DFT results

α-vanadyl sulfate (space group P4/n) by r²SCAN+U -> volume 11.4 Å³ per atom; vs experimental value: volume 11.48 Å³/atom (diffraction)
Ca3SiO (space group I41/a) by r²SCAN+rVV10 -> volume 24.6 Å³ per atom; vs experimental value: Ca3SiO (Pnma): volume 20.98 Å³/atom (diffraction)
Co2Pt5Cu2 (space group P-3m1) by r²SCAN -> volume 13.7 Å³ per atom
Zn3Ge2Te6 (space group P3m1) by r²SCAN+rVV10 -> volume 28.1 Å³ per atom
In2SeS2 (space group R-3m) by r²SCAN -> volume 24.4 Å³ per atom
Ti4MoSi4 (space group P41212) by r²SCAN -> volume 14.8 Å³ per atom
Ca2Pt2O7 (space group Fd-3m) by r²SCAN -> volume 12.1 Å³ per atom
ZnIn2TiO6 (space group Ibca) by HSE -> volume 11.8 Å³ per atom
Ba5Ru2O9I2 (space group R-3m) by r²SCAN+rVV10 -> volume 21.6 Å³ per atom
Cu3Ru4O12 (space group Im-3) by r²SCAN+U -> volume 10.5 Å³ per atom
Ca4NiHf3O12 (space group P-1) by r²SCAN+U -> volume 12.0 Å³ per atom
AgInSnSe2S2 (space group Imma) by r²SCAN+rVV10 -> volume 23.9 Å³ per atom
KTl3F4 (space group P4/nmm) by r²SCAN+rVV10 -> volume 20.3 Å³ per atom
In2Cr3O12 (space group R-3) by r²SCAN -> volume 16.7 Å³ per atom
aluminum monoselenide (space group P63/mmc) by HSE -> volume 27.7 Å³ per atom
Ca2Ta8C9 (space group R-3m) by r²SCAN -> volume 12.6 Å³ per atom
CaTbAlTe4 (space group Pnma) by r²SCAN+rVV10 -> volume 34.8 Å³ per atom
germanium monosulfide (space group P63mc) by optB86b-vdW -> volume 21.5 Å³ per atom; vs experimental value: GeS (Pnma): volume 20.54 Å³/atom (diffraction)
CoSbSe (space group Pmn21) by r²SCAN+D3 -> volume 18.3 Å³ per atom
ScZrCoAl3 (space group P-3m1) by r²SCAN -> volume 16.6 Å³ per atom
CdPtO2(OH)2 (space group P21/c) by r²SCAN+rVV10 -> volume 9.4 Å³ per atom
VMo7PdAu3 (space group C2/m) by r²SCAN -> volume 15.8 Å³ per atom
Ag3Zr2O6 (space group P-31m) by r²SCAN -> volume 17.3 Å³ per atom
GeSi4 (space group I41/a) by r²SCAN -> volume 20.6 Å³ per atom
BaIr2P2 (space group C2/c) by r²SCAN -> volume 20.0 Å³ per atom; vs experimental value: BaIr2P2 (I4/mmm): volume 19.58 Å³/atom (diffraction)
LiMg31O32 (space group Pm-3m) by r²SCAN -> volume 9.3 Å³ per atom
HgNiF6 (space group R-3) by r²SCAN+rVV10 -> volume 12.2 Å³ per atom
WRe2Ni9 (space group P63/mmc) by r²SCAN -> volume 11.5 Å³ per atom
Pd2FeGa (space group I4/mmm) by r²SCAN -> volume 14.1 Å³ per atom
NaAg16Hg6RuSi8O32 (space group C2) by r²SCANh -> volume 14.1 Å³ per atom
type-I clathrate germanium (space group Pm-3n) by r²SCAN -> volume 25.8 Å³ per atom; vs experimental value: Ge (Fd-3m): volume 22.63 Å³/atom (diffraction)
LiSn2Te3 (space group P4/mmm) by r²SCAN -> volume 29.6 Å³ per atom